formula & symmetry & system & method & remark & result & expt. \\
\hline
Sn$_{3}$SiGe$_{4}$ & No. 8 & - & DFT (PBE) & - & computed energy band gap 0.00 eV & - \\
CuCo & No. 166 & uniaxial strain ε = -1.5% along [11$\bar{2}$0] & MEAM (force field) & - & average volume per atom 11.6 Å³/atom & - \\
calcium metatantalate (CaTa$_{2}$O$_{6}$) & No. 136 & - & r2SCAN meta-GGA & - & effective mass of electrons 2.05 m_e & - \\
GeSSe & - & freestanding sheet & DFT (PBEsol) & doubtful & ionisation energy 5.58 eV & - \\
ScGe$_{2}$NbO$_{6}$ & No. 38 & - & RPBE & - & hole effective mass m$_{h}$* harmonically averaged over directions 0.901 m_e & - \\
ZnMg$_{3}$O$_{4}$ & No. 25 & +0.75% (010) biaxial strain & DFT (PBEsol) & - & length of lattice vector a 3.518 Å; b-axis lattice constant 4.208 Å; cell length c 6.070 Å; volumetric mass density 3.739 g/cm³; average nearest-neighbour interatomic distance 2.022 Å; shortest O–neighbor distance in the first coordination shell 2.015 Å & - \\
Pb$_{2}$KRbI$_{6}$ & No. 123 & - & MACE-MPA-0 (machine-learned potential) & without LO-TO splitting & highest-frequency Γ mode without LO–TO splitting 128 cm^-1 & - \\
MoHfP$_{2}$ & No. 44 & uniaxial [001] strain of -2.4%, laterally clamped & SevenNet-0 (machine-learned potential) & - & energy relative to the unstrained structure 6.853 meV per atom; uniaxial stress (tension positive) -5.809 GPa & - \\
NbZrGe$_{4}$ & No. 22 & - & PET-MAD-S 1.6 (machine-learned potential) & - & formation energy per atom -0.43 eV atom⁻¹ & - \\
Cu$_{5}$Au$_{3}$Sb$_{8}$ & No. 164 & -1% (0001) biaxial strain & r2SCAN meta-GGA & - & density of states N(E) averaged over approximately E$_{F}$ ± 0.4 eV 0.417 states/eV per atom; energy relative to the unstrained structure 1.780 meV per atom; avg. in-plane stress (+ = tension) -1.429 GPa & - \\
Pd3Ni3GeSi2 & P-6 & - & DFT (PBE) & - & average volume per atom 13.1 Å³/atom & - \\
Ti2Pt2GeSi & P-4m2 & +0.75% biaxial strain in the (001) plane & DFT (PBEsol) & without LO-TO splitting & highest-frequency Γ mode without LO–TO splitting 342 cm^-1 & - \\
Al$_{5}$CuS$_{8}$ & No. 216 & - & PBE0 & - & computed energy band gap 3.20 eV & - \\
YAgMn3O8 & P3m1 & - & PBE+U & - & length of lattice vector a 5.802 Å; cell length c 5.385 Å & - \\
Pt$_{10}$SrBa & No. 191 & - & DFT-LDA & - & density of states N(E) averaged over approximately E$_{F}$ ± 0.4 eV 0.753 states/eV per atom & - \\
In & Fm-3m & - & DFT (PBE) & - & density of states N(E) averaged over approximately E$_{F}$ ± 0.2 eV 0.485 states/eV per atom; mean magnitude of the group velocity on the Fermi surface 13.65 10⁵ m/s; polycrystalline shear modulus in the Voigt-Reuss-Hill approximation 3.05 GPa; Young's modulus E in the Hill approximation 8.89 GPa; single-crystal elastic constant C11 35.60 GPa; single-crystal elastic constant C12 34.65 GPa & In (A6 (tetragonal), I4/mmm): shear modulus 3.63 GPa; In (I4/mmm): Young's modulus 10.7 GPa (298 K) \\
NiTe & R3m & - & WC & - & density of states N(E) averaged over approximately E$_{F}$ ± 0.2 eV 0.545 states/eV per atom & - \\
MgSnAs2 & Ima2 & - & DFT (PBE) & - & density of states N(E) averaged over approximately E$_{F}$ ± 0.2 eV 0.446 states/eV per atom & - \\
Pb$_{2}$SiC & No. 8 & - & DFT-LDA & without LO-TO splitting & highest-frequency Γ mode without LO–TO splitting 772 cm^-1 & - \\
Ti$_{5}$CN$_{4}$ & No. 166 & +1% (0001) biaxial strain & GFN1-xTB (tight binding) & - & average volume per atom 9.4 Å³/atom & - \\
Al$_{3}$GaIn$_{2}$P$_{6}$ & No. 8 & uniaxial strain ε = +1% along [010] & PET-OMat-S (machine-learned potential) & - & energy relative to the unstrained structure 0.716 meV per atom; uniaxial stress (tension positive) 1.022 GPa & - \\
Ni$_{3}$Co$_{3}$Fe$_{2}$ & No. 47 & - & DFT (PBEsol) & - & density of states N(E) averaged over approximately E$_{F}$ ± 0.2 eV 0.865 states/eV per atom; spin polarization near E$_{F}$ -61.61 %; highest spin magnetic moment among all atomic sites 2.680 Bohr magnetons & - \\
Nb$_{3}$Sc & No. 10 & uniaxial strain ε = -2% along [100] & DFT (PBEsol) & doubtful & energy relative to the unstrained structure 1.403 meV per atom & - \\
SnGe$_{3}$Si$_{2}$N$_{8}$ & No. 6 & uniaxial strain ε = +1.6% along [010] & HSE06@PBE & - & computed energy band gap 3.55 eV & - \\
Al$_{2}$GaN$_{3}$ & No. 71 & uniaxial strain ε = +1.6% along [100] & DFT (PBEsol) & - & computed energy band gap 2.67 eV & Al2GaN3 (alloy, P63mc): band gap 4.87 eV (film, optical transmittance and reflectance) \\
tantalum pentoxide (Ta$_{2}$O$_{5}$) & No. 59 & uniaxial [010] strain of +1.5%, laterally clamped & DFT (PBE) & doubtful & effective mass of electrons 0.46 m_e & - \\
magnesium carbonate (MgCO$_{3}$) & No. 62 & - & SCAN & doubtful & hole effective mass m$_{h}$* harmonically averaged over directions 4.649 m_e & - \\
Ta$_{2}$HfC$_{2}$Si & No. 156 & shear strain of +1.5% between the [0001] and [1$\bar{1}$00] directions & DFT (PBE) & - & density of states N(E) averaged over approximately E$_{F}$ ± 0.2 eV 0.413 states/eV per atom; energy relative to the unstrained structure 0.427 meV per atom; tangential stress 0.926 GPa & - \\
gallium selenide (GaSe) & - & freestanding sheet & DFT (PBE) & - & ionisation energy 5.81 eV & - \\
niobium pentoxide (Nb$_{2}$O$_{5}$) & No. 55 & - & SevenNet-l3i5+D3(BJ) (machine-learned potential) & - & energy relative to the I4/mmm phase -71.39 meV per atom & - \\
TiZrN$_{2}$ & No. 65 & -1% (010) biaxial strain & r2SCAN meta-GGA & - & length of lattice vector a 8.789 Å; b-axis lattice constant 12.61 Å; cell length c 3.096 Å; volumetric mass density 6.470 g/cm³; average nearest-neighbour interatomic distance 2.152 Å; shortest Ti–neighbor distance in the first coordination shell 2.102 Å & - \\
TaMoC$_{2}$ & No. 164 & - & MACE-MPA-0 (machine-learned potential) & without LO-TO splitting & highest-frequency Γ mode without LO–TO splitting 620 cm^-1 & - \\